Lattice constant c: calculated and measured

TiCd (P4/nmm). Calculations give 8.875 Å with PBEsol, 9.084 Å with PBE and 8.972 Å with r2SCAN. In the lab it is 8.954 Å (B11).

TaPbS2 (P63/mmc). Calculations give 17.76 Å with PBEsol, 17.62 Å with LDA, 17.9 Å with r2SCAN and 18.01 Å with PBE. Experiment gives 17.5 Å (hexagonal).

CsRhF6 (R-3). Calculations give 7.907 Å with r2SCAN. In the lab it is 8.02 Å (powder XRD).

SrCuSeF (P4/nmm). Calculations give 8.728 Å with PBEsol, 8.848 Å with r2SCAN and 8.902 Å with HSE06. Measurements give 8.842 Å (diffraction).

Ce2BiO2 (I4/mmm). Calculations give 12.77 Å with PBEsol. Measurements give 13.74 Å (powder), 13.736 Å (diffraction) and 13.746 Å (ThCr2Si2-type, powder, diffraction).

Fe2Si (P-3m1). Calculations give 4.776 Å with PBEsol and 4.852 Å with PBE. Experiment gives 5.09 Å (hexagonal).

CaHBr (P4/nmm). Calculations give 7.778 Å with PBE+D3(BJ). In the lab it is 7.911 Å (diffraction) and 7.9 Å (powder, Guinier X-ray diffraction).

ZnPSe3 (R-3). Calculations give 20.42 Å with HSE06+D3. Experiment gives 19.93 Å (single crystal, single-crystal X-ray diffraction).

Ca5Ge3H (I4/mcm). Calculations give 14.43 Å with r2SCAN and 14.51 Å with PBE. Experiment gives 14.66 Å.

Mg3Ag (P63/mmc). Calculations give 4.919 Å with PBE and 4.827 Å with PBEsol. Experiment gives 7.79 Å.

Ca5Ge3 (I4/mcm). Calculations give 14.8 Å with r2SCAN. Experiment gives 14.885 Å (diffraction).

KInS2 (R-3m). Calculations give 21.98 Å with PBE, 21.86 Å with r2SCAN and 21.66 Å with PBEsol. In the lab it is 21.794 Å (α-NaFeO2 type, 298 K).